Calculated properties

Ca1 Pb1 S4 Sr2 (P2/m), aluminum-on-lead substitution, 25% Al by HSE06 hybrid DFT → calculated maximum bandgap in the neighbourhood of the Fermi energy 2.301 eV, calculated energy of the lowest unoccupied state relative to the highest occupied state 0.000 eV
Ca2 Hg1 I4 (R-3m), neutral vacant mercury site, 28-atom cell by DSH → calculated maximum bandgap in the neighbourhood of the Fermi energy 4.880 eV, calculated energy of the lowest unoccupied state relative to the highest occupied state 4.880 eV
In2Ga2S3Te (Pm), Mg substituting for In (6-fold site), 1 in 8 by HSE06 hybrid DFT → calculated maximum bandgap in the neighbourhood of the Fermi energy 1.205 eV, calculated energy of the lowest unoccupied state relative to the highest occupied state 0.000 eV
TiPdGe (F-43m), neutral Ti-on-Ge antisite, 24-atom cell by HSE06 hybrid DFT → calculated maximum bandgap in the neighbourhood of the Fermi energy 0.983 eV, calculated energy of the lowest unoccupied state relative to the highest occupied state 0.983 eV
Br6 Tl2 Zr1 (R-3) by evGW0@r2SCAN → calculated maximum bandgap in the neighbourhood of the Fermi energy 4.528 eV, calculated energy of the lowest unoccupied state relative to the highest occupied state 4.528 eV
Cd2 Ga1 Li1 Se4 (I-4), sodium-on-lithium substitution, 1 in 4 by HISS → calculated maximum bandgap in the neighbourhood of the Fermi energy 2.574 eV, calculated energy of the lowest unoccupied state relative to the highest occupied state 2.574 eV
ordered In0.5Al0.5P (I-42d), cadmium-on-indium substitution, 1 in 8 by vdW-DF3-opt2 → calculated maximum bandgap in the neighbourhood of the Fermi energy 1.650 eV, calculated energy of the lowest unoccupied state relative to the highest occupied state 0.000 eV; vs observed: In0.5Al0.5P (alloy, F-43m): smallest direct gap 2.69 eV (film, 5 K)
ordered MoS0.5Se1.5, tellurium-on-selenium substitution (site 2 of 3) in a sheet, 1 in 18 by r2SCAN+D3(BJ) → calculated maximum bandgap in the neighbourhood of the Fermi energy 1.589 eV, calculated energy of the lowest unoccupied state relative to the highest occupied state 1.589 eV
Au1 Cl3 Fr1 (I4/mmm), sulfur-on-chlorine substitution (site 1 of 2), 1 in 24 by M08-HX (remark: doubtful) → calculated maximum bandgap in the neighbourhood of the Fermi energy 4.251 eV, calculated energy of the lowest unoccupied state relative to the highest occupied state 4.251 eV
K2YScTe4 (P2/m) by LAK → calculated maximum bandgap in the neighbourhood of the Fermi energy 1.447 eV, calculated energy of the lowest unoccupied state relative to the highest occupied state 1.447 eV
Ge2PtSe2Te2, Ga substituting for Ge in a sheet, 1 in 10 by N12-SX → calculated maximum bandgap in the neighbourhood of the Fermi energy 1.019 eV, maximum local spin moment 0.110 μ_B
ordered W0.5Mo0.5S0.5Te1.5 (Cm), arsenic-on-tellurium substitution (site 1 of 3), 1 in 12 by HSEsol → calculated maximum bandgap in the neighbourhood of the Fermi energy 0.281 eV, calculated energy of the lowest unoccupied state relative to the highest occupied state 0.000 eV